Simulation summary

When HfCu2Si2 (space group I4/mmm) is calculated with MS0, the density of states within about 0.2 eV of the Fermi energy is 0.236 states/eV per atom.
When TaPd3 (space group Pmmn, No. 59) is calculated with HSE06 hybrid DFT, the density of states within about 0.2 eV of the Fermi energy is 0.378 states/eV per atom, the arithmetic mean of the Voigt and Reuss shear moduli is 76.99 GPa, the Young's modulus (Voigt–Reuss–Hill average) is 207.3 GPa, the Poisson's ratio (Voigt–Reuss–Hill average) is 0.346, the polycrystalline longitudinal elastic wave velocity v_l is 4.891 km s⁻¹ and the S-wave velocity of the polycrystalline material is 2.370 km s⁻¹.
We ran MN15-L on Sc2CrN3 (space group I4/mmm, No. 139) (remark: not the ground state) and found that its density of states within about 0.2 eV of the Fermi energy is 0.106 states/eV per atom, its spin polarisation near the Fermi level is 99.99 % and its maximum site-projected spin moment is 3.147 Bohr magnetons.
When HfTi2N2 (space group Immm) (at 2.5 GPa) is calculated with HISS, the density of states within about 0.2 eV of the Fermi energy is 0.262 states/eV per atom.
We ran DFT-LDA on TiV2Sn (space group Ama2) and found that its density of states within about 0.2 eV of the Fermi energy is 1.802 states/eV per atom.
When Au2ZnSnTe4 (space group I-42m, No. 121) is calculated with BEEF-vdW, the density of states within about 0.2 eV of the Fermi energy is 0.226 states/eV per atom.
We ran DFT (PBEsol) on Sr2Ni2Ru2Si3Ge (space group C2) (+1.5% biaxial strain in the (001) plane) and found that its density of states within about 0.2 eV of the Fermi energy is 0.407 states/eV per atom, its E_strain is 4.732 meV/atom and its avg. in-plane stress (+ = tension) is 2.796 GPa.
We ran SOGGA on TaTiSi (space group Fmmm, No. 69) (on the lattice of HfTiSi) and found that its density of states within about 0.2 eV of the Fermi energy is 0.713 states/eV per atom.
When β1-Cu3Al (space group Fm-3m, No. 225) (+1.5% uniaxial strain along [111]) is calculated with HSE06 hybrid DFT, the density of states within about 0.2 eV of the Fermi energy is 0.222 states/eV per atom, the mean Fermi speed is 14.26 10⁵ m/s, the E_strain is 1.519 meV/atom and the uniaxial stress σ (positive in tension) is 3.016 GPa.
We ran r²SCAN+rVV10 on full-Heusler MnCo2Ge (-4.5% biaxial strain in the (001) plane) and found that its density of states within about 0.2 eV of the Fermi energy is 0.306 states/eV per atom, its mean Fermi speed is 5.356 10⁵ m/s, its spin polarisation near the Fermi level is 83.59 %, its maximum site-projected spin moment is 3.163 Bohr magnetons, its E_strain is 44.72 meV/atom and its avg. in-plane stress (+ = tension) is -13.96 GPa. In experiments on unstrained MnCo2Ge (Fm-3m), the ordered moment is 3.25 μB (for Mn, XMCD).
We ran r2SCAN meta-GGA on Co3Al2Ge2 (space group Immm, No. 71) (+1% biaxial strain in the (100) plane, other dimensions held) and found that its density of states within about 0.2 eV of the Fermi energy is 0.415 states/eV per atom, its E_strain is 2.835 meV/atom and its avg. in-plane stress (+ = tension) is 3.560 GPa.
When Y2ScMg (space group P4mm, No. 99) is calculated with DFT-LDA, the density of states within about 0.2 eV of the Fermi energy is 1.363 states/eV per atom and the mean Fermi speed is 2.285 10⁵ m/s.
When NbTaS3Te (space group P3m1, No. 156) (on the lattice of NbVS3Te) is calculated with HSE06+D3(BJ), the density of states within about 0.2 eV of the Fermi energy is 0.710 states/eV per atom.
We ran DFT (PBEsol) on TiVInC (space group P-3m1, No. 164) and found that its density of states within about 0.2 eV of the Fermi energy is 0.536 states/eV per atom, its arithmetic mean of the Voigt and Reuss shear moduli is 105.4 GPa, its Young's modulus (Voigt–Reuss–Hill average) is 254.6 GPa, its c11 is 284.0 GPa, its c12 is 47.79 GPa and its c13 is 93.84 GPa.
When HfTi2VN4 (space group P3m1, No. 156) is calculated with DFT-LDA, the density of states within about 0.2 eV of the Fermi energy is 0.489 states/eV per atom.
We ran MS2 on YHfPt4Si2 (space group P-6m2) and found that its density of states within about 0.2 eV of the Fermi energy is 0.185 states/eV per atom.
When ScCdGa (space group P-6m2) is calculated with DFT-LDA, the density of states within about 0.2 eV of the Fermi energy is 0.662 states/eV per atom and the mean Fermi speed is 4.582 10⁵ m/s.
We ran DFT-LDA on MnAlTe (space group F-43m, No. 216) (remark: not the ground state) and found that its density of states within about 0.2 eV of the Fermi energy is 1.125 states/eV per atom, its mean Fermi speed is 3.162 10⁵ m/s, its spin polarisation near the Fermi level is -56.38 % and its maximum site-projected spin moment is 3.399 Bohr magnetons.
When ScPdSi (space group P63/mmc) is calculated with N12 (remark: doubtful), the density of states within about 0.2 eV of the Fermi energy is 0.510 states/eV per atom.
When La2Ni2GeSi (space group P-6m2, No. 187) is calculated with SG4, the density of states within about 0.2 eV of the Fermi energy is 0.965 states/eV per atom.
When RhAl3 (space group Pm-3n, No. 223) is calculated with DFT-LDA, the density of states within about 0.2 eV of the Fermi energy is 0.169 states/eV per atom, the arithmetic mean of the Voigt and Reuss shear moduli is 94.56 GPa, the Young's modulus (Voigt–Reuss–Hill average) is 234.7 GPa, the c11 is 300.5 GPa, the c12 is 76.44 GPa and the c44 is 84.43 GPa.
We ran LDA+SOC on SrCa3Cu (space group Pm-3m) (on the lattice of SrCa3Pt) (remark: doubtful) and found that its density of states within about 0.2 eV of the Fermi energy is 1.150 states/eV per atom.
We ran r²SCAN+rVV10 on VPt2Ni2 (space group C2/m, No. 12) and found that its density of states within about 0.2 eV of the Fermi energy is 1.283 states/eV per atom.
When Mg6InSn (space group P-6m2, No. 187) is calculated with v2-sregTM, the density of states within about 0.2 eV of the Fermi energy is 0.375 states/eV per atom.